{"compound": "NaMgPO4·H2O", "space_group": "No. 31", "method": "r2SCAN meta-GGA", "average volume per atom [Å³ per atom]": 10.0}
{"compound": "Mg3IrO6", "space_group": "No. 148", "method": "r2SCAN meta-GGA", "average volume per atom [Å³ per atom]": 10.8}
{"compound": "CuZrCl6", "space_group": "No. 5", "method": "r2SCAN meta-GGA", "average volume per atom [Å³ per atom]": 27.0}
{"compound": "LiV3O4", "space_group": "No. 139", "method": "r2SCAN meta-GGA", "average volume per atom [Å³ per atom]": 9.1}
{"compound": "TaCo3", "space_group": "No. 139", "method": "r2SCAN meta-GGA", "average volume per atom [Å³ per atom]": 12.1, "experiment": "TaCo3 (Pm-3m): volume = 12.36 Å³/atom (diffraction)"}
{"compound": "CaFe4S2", "space_group": "P42/mnm", "method": "r2SCAN meta-GGA", "average volume per atom [Å³ per atom]": 14.1}
{"compound": "NaTcO(PO4)", "space_group": "No. 33", "method": "r2SCAN meta-GGA", "average volume per atom [Å³ per atom]": 12.3}
{"compound": "BeMn2O4", "space_group": "No. 141", "method": "r²SCAN+U", "average volume per atom [Å³ per atom]": 9.3}
{"compound": "KLaCrOsO6", "space_group": "No. 216", "method": "r2SCAN meta-GGA", "average volume per atom [Å³ per atom]": 11.8}
{"compound": "Cs2LiScBr6", "space_group": "Fm-3m", "method": "r2SCAN meta-GGA", "average volume per atom [Å³ per atom]": 32.1}
{"compound": "DyMg3", "space_group": "No. 221", "method": "GGA-PBE", "average volume per atom [Å³ per atom]": 25.4, "experiment": "DyMg3 (Fm-3m): volume = 23.99 Å³/atom (diffraction)"}
{"compound": "Mg6O6S", "space_group": "No. 3", "method": "r²SCAN+rVV10", "average volume per atom [Å³ per atom]": 10.6}
{"compound": "ThNTe", "space_group": "No. 129", "method": "r²SCAN+rVV10", "average volume per atom [Å³ per atom]": 23.5}
{"compound": "Ta3Ru2IrB3", "space_group": "No. 51", "method": "GGA-PBE", "average volume per atom [Å³ per atom]": 12.4}
{"compound": "ZrPtGa", "space_group": "P-62c", "method": "r2SCAN meta-GGA", "average volume per atom [Å³ per atom]": 17.6}
{"compound": "Ca3Mn4Sc2O11", "space_group": "Cm", "method": "r²SCAN+U", "average volume per atom [Å³ per atom]": 11.5}
{"compound": "LiMgAg3Al", "space_group": "No. 139", "method": "r2SCAN meta-GGA", "average volume per atom [Å³ per atom]": 16.4}
{"compound": "SiHF3", "space_group": "No. 160", "method": "rev-vdW-DF2", "average volume per atom [Å³ per atom]": 15.6}
{"compound": "BaOs2P2", "space_group": "No. 139", "method": "r2SCAN meta-GGA", "average volume per atom [Å³ per atom]": 20.2}
{"compound": "NaYHg2S4", "space_group": "No. 12", "method": "r2SCAN meta-GGA", "average volume per atom [Å³ per atom]": 24.8}
{"compound": "Y2FeC4", "space_group": "No. 72", "method": "r²SCAN+rVV10", "average volume per atom [Å³ per atom]": 12.8}
{"compound": "FeCoAs", "space_group": "No. 62", "method": "GGA-PBE", "average volume per atom [Å³ per atom]": 12.3}
{"compound": "In2AlI7", "space_group": "No. 1", "method": "r²SCAN+rVV10", "average volume per atom [Å³ per atom]": 43.4}
{"compound": "KSrRu4As4", "space_group": "No. 123", "method": "r2SCAN meta-GGA", "average volume per atom [Å³ per atom]": 20.8}